1. rhombohedral molybdenum(IV) sulfide, under 2 GPa pressure: PBE+D3(BJ) volume 16.6 Å^3/atom; vs experimental value: MoS2 (R3m) at ambient pressure: volume 17.68 Å³/atom (diffraction)
2. GeSi$_2$O$_6$ (space group C222, orthorhombic), -0.5% isotropic strain within the (001) plane: rigid-ion Morse (force field) volume 14.8 Å^3/atom
3. Ta2HfNbCo6Ge2 (space group P3m1): optB88-vdW volume 13.3 Å^3/atom
4. Sn$_2$GePb$_5$ (space group P3m1, trigonal): DFT-PBEsol volume 37.1 Å^3/atom